Computed values

| compound | symmetry | theory | average volume per atom [Å3/atom] | observed |
|---|---|---|---|---|
| trirutile Ta₂CoO₆ | - | DFT-PBEsol | 11.3 | volume 11.43 Å³/atom (diffraction) |
| ordered Al₀.₇₅Ga₀.₂₅N | P4̄3m | DFT-PBE | 10.9 | - |
| ordered ZnTe₀.₅S₀.₅ | P4̄m2 | DFT-PBEsol | 23.9 | - |
| Hf₃P₂Se₃ | P6̄2m | DFT-PBE | 20.9 | - |
| MoTaW₂ | Ama2 | EAM (force field) | 16.7 | - |
| Cu2PBr | R3m | PET-MAD-S 1.6 (machine-learned potential) | 19.5 | - |
| MoW₃S₆Se₂ | Cm | SevenNet-l3i5+D3(BJ) (machine-learned potential) | 17.8 | - |
| ordered PbTe₀.₅Se₀.₅ | P4/mmm | PET-OMat-S (machine-learned potential) | 32.9 | - |